Simulation summary

Within HSE06, Ir2FeSi in P4/mmm is found to have a calculated E_g of 0.0 eV. Within r2SCAN+U, Bi4Co6O19 in #146 is found to have a calculated E_g of 0.0 eV. Cu3Co3Te2O16 in P1 was studied in HSE06, where its calculated E_g equals 1.4 eV. BaYCl5 in #15 was studied in r2SCAN+rVV10, where its calculated E_g equals 4.7 eV. Within r2SCAN, Co3Ge2 in R-3m is found to have a calculated E_g of 0.0 eV. LaCuSnSeS2 in #63 was studied in HSE06, where its calculated E_g equals 2.0 eV. KLi2Np3S8 in #160 was studied in HSE06, where its calculated E_g equals 1.3 eV. Within HSE06, Li4PaHf3S8 in #166 is found to have a calculated E_g of 0.0 eV. C13H13N5S in P-1 was studied in HSE06, where its calculated E_g equals 3.6 eV. Na11Zn2O8 in #25 was studied in HSE06, where its calculated E_g equals 0.5 eV. strontium monotelluride in #194 was studied in HSE06, where its calculated E_g equals 2.6 eV. In experiments on SrTe (Fm-3m), the smallest direct gap is 3.6 eV (optical spectroscopy). La2Rh3As in #166 was studied in HSE06, where its calculated E_g equals 0.0 eV. RbNa2CeBr6 in #146 was studied in HSE06, where its calculated E_g equals 4.8 eV. Within r2SCAN+rVV10, Fr2ZrS3 in #63 is found to have a calculated E_g of 2.2 eV. NaCoF3 in Cmcm was studied in HSE06, where its calculated E_g equals 5.0 eV. Within r2SCAN+rVV10, anti-Ruddlesden-Popper Sr4P2O in #139 is found to have a calculated E_g of 1.5 eV. Within r2SCAN, K2MgHfS4 in P2/m is found to have a calculated E_g of 1.8 eV. Within r2SCAN, PbMgPuO6 in #163 is found to have a calculated E_g of 0.0 eV. Cr2VTe4 in C2/m was studied in HSE06, where its calculated E_g equals 0.0 eV. Within r2SCAN, MgAu3Sn in Pmmn is found to have a calculated E_g of 0.0 eV. Li4NiTaO6 in #5 was studied in HSE06, where its calculated E_g equals 2.2 eV. Within HSE06, Rb2SrPa2O7 in I4/mmm is found to have a calculated E_g of 5.1 eV. Within HSE06, C4H14F6N8S2Si in P-1 is found to have a calculated E_g of 4.3 eV. Within HSE06, CsTi(SO4)2 in #2 is found to have a calculated E_g of 3.0 eV. Within HSE06, Ca3UZr2N6 in #12 is found to have a calculated E_g of 0.0 eV. Rb2SrU2S7 in #139 was studied in HSE06, where its calculated E_g equals 2.0 eV. SrPdF4 in I4/mcm was studied in GW (G0W0@r2SCAN), where its calculated E_g equals 5.2 eV. RbGaMo2O8 in #164 was studied in HSE06, where its calculated E_g equals 5.5 eV. Within r2SCAN+U+rVV10, RbZnCrCl6 in #149 is found to have a calculated E_g of 2.9 eV. MgCrPuO6 in #14 was studied in r2SCAN, where its calculated E_g equals 0.7 eV. Within HSE06, Rb2KHg2F7 in #139 is found to have a calculated E_g of 3.0 eV. C10H18CdO9 in #15 was studied in r2SCAN+rVV10, where its calculated E_g equals 4.3 eV.